Formula  Space group  Case  Functional  Volume [Å³ per atom]  expt.
Ra₂PbSn₂S₅  Pc  -  r2SCAN+rVV10  31.1  -
vacancy-ordered double perovskite cesium hexabromopalladate(IV)  -  -  r2SCAN+rVV10  32.9  -
La2Si2O7  C2/m  -  DFT (r2SCAN)  14.7  La2Si2O7 (P-1): volume 13.17 Å³/atom (diffraction)
Pb₂FeOsO₆  P-1  -  r2SCAN+U  12.4  -
CeNi4Zn  P-6m2  -  DFT (r2SCAN)  14.0  -
Lu₂Zr₅O₁₃  P1  -  DFT (r2SCAN)  11.9  -
InGaTe₂  C2/m  -  DFT (r2SCAN)  34.6  -
PbCdI₂Br₂  C2/m  -  r2SCAN+rVV10  35.7  -
K2LiGaN2  Ibam  -  DFT (r2SCAN)  14.9  -
LiCoNiGe  F-43m  -  DFT (r2SCAN)  11.0  -
Pa₃P₄  I-43d  -  DFT (r2SCAN)  20.4  volume 20.00 Å³/atom (diffraction)
Li₂Cu₂O₃  Immm  -  hybrid DFT (HSE06)  10.9  -
Zn₂As₂O₇ (zinc pyroarsenate)  C2/m  -  DFT (r2SCAN)  11.9  Zn2As2O7 (C2/c): volume 12.13 Å³/atom (240 K, diffraction)
YIrGa₂  Cmcm  -  DFT-PBE  18.6  -
CaCuN  I4/mmm  -  DFT (r2SCAN)  16.1  -
Ba2NiWO6  Fm-3m  -  DFT-PBE  13.4  volume 13.12 Å³/atom (diffraction)
NiBe6BC2  I4/mmm  no spin  DFT (r2SCAN)  7.2  -
Mg4O(SO4)3  I-43m  -  DFT-PBE  12.8  -
MnNiAs  F-43m  -  DFT-PBE  14.9  -
RhPdAs  P-62m  -  DFT (r2SCAN)  14.9  -
Pd3Bi2S2  R-3m  -  DFT (r2SCAN)  20.9  -
K₂P₂S₆  Immm  -  r2SCAN+rVV10  25.2  -
FeAlF₅  Immm  -  r2SCAN+U  11.8  volume 11.71 Å³/atom (diffraction)
CsInI2  P4/mmm  -  r2SCAN+rVV10  41.1  -